Computed values

According to PET-OMAD-S (machine-learned potential), tungsten monocarbide (space group P4/nmm, #129) (+0.75% (100) biaxial strain) has a cell volume per atom of 10.3 Å3/atom. As measured, unstrained WC (P-6m2) has a volume of 10.38 Å³/atom (300 K, diffraction).

At the PBEsol level, La2Sc2In2O (space group I4/mmm) shows a cell volume per atom of 23.8 Å3/atom.

At the SOGGA level, Ba3NiN2O (space group P4/mmm, #123) shows a cell volume per atom of 20.4 Å3/atom.

At the SevenNet-0 (machine-learned potential) level, YAg5 (space group C2/m) shows a cell volume per atom of 20.0 Å3/atom.

According to PBEsol, Hf2MnTe4 (space group C2/m, #12) has a cell volume per atom of 24.8 Å3/atom.

According to r²SCAN, VMo2NbSe8 (space group P2/m) has a cell volume per atom of 20.2 Å3/atom.

At the GFN1-xTB (tight binding) level, Pb3GeSe4 (space group R-3m, #166) shows a cell volume per atom of 24.2 Å3/atom.

According to PBEsol, YGaCO (space group R-3m, #166) has a cell volume per atom of 13.4 Å3/atom.

At the PBEsol level, ordered InTa0.5Nb0.5O4 (space group P2, #3) shows a cell volume per atom of 12.1 Å3/atom.

According to r²SCAN, ordered MgS0.2Se0.2Te0.6 (space group R3m, #160) (ε_[1-100] = -2.4%, uniaxial) has a cell volume per atom of 29.5 Å3/atom.

At the revTPSS level, LiZr2Mo (space group P4/mmm, #123) (remark: doubtful: it relaxed to a cell whose proportions differ from the given one's by over 8%) shows a cell volume per atom of 19.0 Å3/atom.

At the PBEsol level, Sr2Pt6Si (space group C2/m, #12) (ε_[100] = +3%, uniaxial) shows a cell volume per atom of 18.4 Å3/atom.